{"compound": "monoclinic ZnSbCl7", "space_group": "C2/m", "method": "r2SCAN+rVV10", "volume [Å³/atom]": 23.9}
{"compound": "tetragonal Ti5Co5Sn2C3", "space_group": "I4/mmm", "method": "r²SCAN", "volume [Å³/atom]": 12.3}
{"compound": "orthorhombic Ac4Mn3AlSi4B12", "space_group": "C222", "method": "r²SCAN", "volume [Å³/atom]": 14.3}
{"compound": "tetragonal Mn3Ni", "space_group": "P4/nmm", "method": "r²SCAN", "volume [Å³/atom]": 13.5}
{"compound": "rhombohedral VN", "space_group": "R-3m", "method": "r²SCAN", "volume [Å³/atom]": 8.5, "expt.": "VN (Fm-3m): volume 8.82 Å³/atom (293 K, diffraction)"}
{"compound": "monoclinic Mg2Sc2Se5", "space_group": "C2/m", "method": "r2SCAN+rVV10", "volume [Å³/atom]": 22.6}
{"compound": "hexagonal NiRh2Sb3", "space_group": "P-6m2", "method": "r2SCAN+rVV10", "volume [Å³/atom]": 20.2}
{"compound": "orthorhombic RuIrTaSe6", "space_group": "Pmn21", "method": "r2SCAN+rVV10", "volume [Å³/atom]": 21.4}